{"compound": "PbSn", "space_group": "R-3m", "system": "-3% biaxial strain in the (10-10) plane", "method": "MACE-MPA-0 (machine-learned potential)", "remark": "without LO-TO splitting", "top zone-centre optical mode [cm-1]": 87}
{"compound": "Sr2BiTaO6", "space_group": "Pmm2", "method": "TPSS", "electron effective mass [mₑ]": 2.65}
{"compound": "vanadium(III) borate (VBO3)", "space_group": "R-3c", "system": "fixed AlBO3 cell", "method": "MACE-MPA-0 (machine-learned potential)", "shear modulus (VRH average) [GPa]": 90.98, "VRH-averaged elastic modulus E [GPa]": 250.7, "C11 [GPa]": 539.7, "C12 [GPa]": 324.5, "C13 [GPa]": 277.0, "C33 [GPa]": 353.7}
{"compound": "HfSn2S5Se", "system": "sheet, in-plane εxx = εyy = +1.2%", "method": "PBE0@PBE", "VBM depth below vacuum [eV]": 7.13}
{"compound": "InGaPAs", "space_group": "P-4m2", "system": "-0.75% (001) biaxial strain", "method": "DFT-PBEsol", "electron effective mass [mₑ]": 0.03}
{"compound": "tetragonal caesium superoxide", "method": "DFT (LDA)", "remark": "without LO-TO splitting", "top zone-centre optical mode [cm-1]": 1204, "experimental value": "highest zone-centre phonon = 1136 cm⁻¹ (single crystal, Raman)"}
{"compound": "Ti2V3MoN6", "space_group": "P3m1", "method": "MACE-MPA-0 (machine-learned potential)", "frequency of the lowest Γ-point optical mode (negative values denote imaginary frequencies) [cm-1]": -50.43}
{"compound": "Ag3Cu3Al2", "space_group": "Pm", "method": "DFT (LDA)", "average Al-site bond length (12 nearest neighbors) [angstrom]": 2.685}
{"compound": "zirconium titanate (ZrTiO4)", "space_group": "I-4m2", "system": "-0.8% (001) biaxial strain", "method": "rigid-ion Morse (force field)", "cell volume per atom [Å3/atom]": 12.8}
{"compound": "Sc2GaAlO6", "space_group": "Cm", "system": "fixed In2GaAlO6 cell", "method": "DFT-PBEsol", "calculated band-gap energy [eV]": 2.78}
{"compound": "t-zirconium oxide", "system": "-1.5% (001) biaxial strain", "method": "HSE06@PBE", "calculated band-gap energy [eV]": 6.17, "experimental value": "unstrained ZrO2 (tetragonal, P42/nmc): band gap = 5.8 eV"}
{"compound": "Ca2TiNbO6", "space_group": "P4/mmm", "method": "DFT-PBE", "DOS within ~0.2 eV of EF [states/eV per atom]": 0.207}
{"compound": "Sc3In2N5", "space_group": "R-3m", "system": "+2.4% (0001) biaxial strain", "method": "DFT-PBEsol", "unit-cell edge length a [angstrom]": 3.311, "lattice parameter c [angstrom]": 38.40, "crystallographic density Dx [g/cm3]": 5.936, "average nearest-neighbor distance [angstrom]": 2.282, "minimum first-shell distance around N [angstrom]": 2.263, "longest N–X distance (X = first-shell neighbor) [angstrom]": 2.342}
{"compound": "CsRbScTlCl6", "space_group": "F-43m", "method": "WC", "calculated Eg^dir [eV]": 3.227}
{"compound": "Hg4SeTe3", "space_group": "R3m", "system": "-3% biaxial strain in the (0001) plane", "method": "DFT-PBEsol", "strain energy [meV per atom]": 14.61, "average in-plane stress (tensile positive) [GPa]": -2.356}
{"compound": "CsRbPdIBr5", "space_group": "Imm2", "method": "DFT-PBEsol", "cell volume per atom [Å3/atom]": 33.0}
{"compound": "GaAlNP", "space_group": "Pmm2", "system": "+1% (010) biaxial strain", "method": "rVV10", "remark": "doubtful", "DOS within ~0.2 eV of EF [states/eV per atom]": 0.032}
{"compound": "Co3NiSi8", "space_group": "Cmmm", "method": "rSCAN", "calculated band-gap energy [eV]": 0.00}
{"compound": "GeTi2O6", "space_group": "C222", "method": "DFT-HSE06", "calculated band-gap energy [eV]": 5.24}
{"compound": "InSi2SbO8", "space_group": "I-4m2", "method": "DFT-PBEsol", "reciprocal of the direction-averaged inverse hole effective mass [mₑ]": 2.439}
{"compound": "CdZn2P2", "space_group": "P-42m", "system": "external pressure of 5 GPa", "method": "DFT-PBEsol", "ΔV/V0 [%]": -5.694}
{"compound": "Sc2AlN3", "space_group": "I4/mmm", "method": "DFT-PBE", "cell volume per atom [Å3/atom]": 10.7}
{"compound": "W5Mo3", "space_group": "P2", "system": "external pressure of 16 GPa", "method": "AM05", "DOS within ~0.2 eV of EF [states/eV per atom]": 0.487}
{"compound": "CuPt-ordered Ga2AsSb", "method": "DFT-PBEsol", "cell volume per atom [Å3/atom]": 25.6}